Calculated properties

Compound  Symmetry  System  Theory  Remark  Result  measured
InGaS3  R3c  neutral Ga vacancy, 40-atom cell  r²SCAN+rVV10  doubtful  total spin magnetic moment of the cell 2.936 μ_B  -
TiNbB2  Amm2  -  GGA-PBEsol  -  electronic density of states near the Fermi level (within about 0.2 eV) 0.404 states/eV per atom; mean Fermi speed 4.367 10⁵ m/s  -
TlTaS3  Pnma  (010) surface plane, film 5.2 angstroms in thickness  GGA-PBEsol  -  surface energy 0.48 J/m2  -
β-ZrNCl  -  two-dimensional (2D) nanosheet, layer count 1  HSE  -  computed E_gap 2.91 eV  bulk ZrNCl (R-3m): band gap 2.5 eV
HfSnO4  P21/c  (001) surface, 5.4 Å film  PBE0@PBE  -  CBM depth below vacuum 3.78 eV  -
MoCoSi  F-43m  (110) surface plane, film 5.9 angstroms in thickness  GGA-PBE  -  electronic density of states near the Fermi level (within about 0.2 eV) 0.617 states/eV per atom  -
ordered Ge0.2Si0.8  C2  -  r²SCAN  doubtful: it includes the strain energy of another functional's geometry  heat of formation 0.01 eV atom⁻¹  -
Mg2Si  -  thin film exposing the (111) face, t ≈ 15 Å, outermost Mg atoms replaced with Ca  GGA-PBEsol  -  mean NN distance 2.759 angstrom; height difference Δz between the highest and lowest atoms 13.43 angstrom; substituent–host NN distance in the slab 2.853 angstrom  -
In5NP2As2  R3m  (11-20) surface plane, film 4.2 angstroms in thickness  GGA-PBE  -  mean NN distance 2.413 angstrom; geometric slab thickness excluding atomic radii 3.003 angstrom; shortest interatomic distance 2.093 angstrom  -
B2 CoFe  Pm-3m  (110) surface, 6.0 Å film  revPBE  -  computed E_gap 0.00 eV  bulk CoFe (phase not stated): band gap 0 eV (metallic, no gap)
MoSeTe  P-3m1  two-dimensional (2D) nanosheet, layer count 1  rev-vdW-DF2  doubtful  IP 4.96 eV  -
BaNCSCl  P2_1/m  (010) surface plane, film 4.6 angstroms in thickness  PBE0@PBE  -  computed lowest direct bandgap 6.083 eV  -